First-principles data

## orthorhombic Ba<sub>2</sub>Ge<sub>2</sub>Bi (Cmmm)
r2SCAN+rVV10 results
volume: 32 Å³/atom

## tetragonal Zr<sub>2</sub>Cu<sub>2</sub>GeSiP<sub>2</sub> (P-4m2)
DFT (r2SCAN) results
volume: 15 Å³/atom

## orthorhombic La<sub>2</sub>Ir<sub>3</sub>Al<sub>5</sub> (Ibam)
DFT (r2SCAN) results
volume: 19 Å³/atom

## monoclinic NiPdNbTe<sub>3</sub> (P2<sub>1</sub>/m)
r2SCAN+rVV10 results
volume: 24 Å³/atom

## Sr2Bi2Se5 (P-3m1)
r2SCAN+rVV10 results
volume: 30 Å³/atom

## monoclinic Cs<sub>2</sub>CrH<sub>4</sub>F<sub>10</sub> (P2<sub>1</sub>/c)
r2SCAN+U results
volume: 15 Å³/atom

## orthorhombic Ba<sub>5</sub>Mg (Cmmm)
DFT (r2SCAN) results
volume: 56 Å³/atom

## monoclinic Ti<sub>2</sub>Cr<sub>4</sub>Al<sub>3</sub>C<sub>3</sub> (C2/c)
DFT (r2SCAN) results
volume: 12 Å³/atom

## tetragonal Hf<sub>2</sub>Rh<sub>2</sub>In (P4/mbm)
DFT (r2SCAN) results
volume: 18 Å³/atom

## RbKReH9 (Pnma)
DFT (r2SCAN) results
volume: 13 Å³/atom

## monoclinic TlIn<sub>5</sub>Br<sub>6</sub> (C2/m)
r2SCAN+rVV10 results
volume: 35 Å³/atom

## TlMgTiBr6 (Cc)
r2SCAN+U+rVV10 results
volume: 32 Å³/atom

## tetragonal Ba<sub>2</sub>Eu<sub>2</sub>Sb<sub>2</sub>O (I4/mmm)
r2SCAN+rVV10 results
volume: 32 Å³/atom

## tetragonal Y<sub>5</sub>Bi<sub>4</sub>S (I4/m)
r2SCAN+rVV10 results
volume: 29 Å³/atom

## monoclinic KCu<sub>2</sub>Mg<sub>2</sub>V<sub>3</sub>O<sub>12</sub> (C2/c)
r2SCAN+U results
volume: 12 Å³/atom
experiment: volume 12.31 Å³/atom (diffraction)

## monoclinic Tm<sub>2</sub>OS<sub>2</sub> (P2<sub>1</sub>/c)
DFT (r2SCAN) results
volume: 18 Å³/atom

## BaHgSnSe4 (Ama2)
r2SCAN+rVV10 results
volume: 31 Å³/atom

## monoclinic BaAgInTe<sub>3</sub> (P2<sub>1</sub>/m)
r2SCAN+rVV10 results
volume: 32 Å³/atom

## monoclinic Mn<sub>3</sub>O<sub>2</sub>F<sub>4</sub> (C2)
r2SCAN+U results
volume: 12 Å³/atom

## hexagonal Ba<sub>6</sub>Y<sub>2</sub>Ti<sub>4</sub>O<sub>17</sub> (P6<sub>3</sub>/mmc)
DFT (r2SCAN) results
volume: 16 Å³/atom
experiment: volume 15.50 Å³/atom (diffraction)

## monoclinic Ca(N<sub>2</sub>H<sub>4</sub>)<sub>2</sub>(BH<sub>4</sub>)<sub>2</sub> (C2/m)
r2SCAN+rVV10 results
volume: 8 Å³/atom

## triclinic C<sub>8</sub>H<sub>8</sub>Cu<sub>3</sub>Na<sub>2</sub>O<sub>16</sub> (P-1)
r2SCAN+U+rVV10 results
volume: 11 Å³/atom
experiment: volume 11.77 Å³/atom (293 K, diffraction)

## trigonal AgNpTiO<sub>6</sub> (P-31c)
DFT (r2SCAN) results
volume: 13 Å³/atom

## monoclinic Li<sub>3</sub>DyHo<sub>2</sub>Te<sub>6</sub> (C2/m)
r2SCAN+rVV10 results
volume: 28 Å³/atom